Simulation summary

compound; space group; system; theory; result; observed
monoclinic ordered Cd₀.₂Hg₀.₂Mg₀.₁Zn₀.₅Se; Pm; -; DFT (PBEsol); mean atomic volume 25.2 Å^3/atom; -
orthorhombic PbSr₂; Pnma; -; DFT (r2SCAN); "lattice parameter a 8.520 Å; lattice parameter b 5.430 Å; c lattice constant 10.15 Å; crystallographic density D_x 5.411 g cm⁻³; average nearest-neighbour interatomic distance 3.401 Å; shortest nearest-neighbor distance 3.352 Å"; a = 8.445, b = 5.391, c = 10.139 Å (diffraction, on the paper's own axes)
triclinic ordered SrHf₀.₇₅Zr₀.₂₅O₃; P1̄; P replacing O (site 6 of 6), on 1 of 24 sublattice sites; hybrid DFT (HSE06); "calculated largest gap near E_F 2.160 eV; calculated energy of the lowest unoccupied state relative to the highest occupied state 1.577 eV; total spin moment m_s of the cell 1 μ_B; largest local magnetic moment (spin contribution) 0.486 μ_B"; -
ZrWSi; -; (001) film, about 8 Å thick (on the ordered crystal's own axes), with Ta for the outermost Zr; vdW-DF-cx; calculated bandgap energy 0.00 eV; -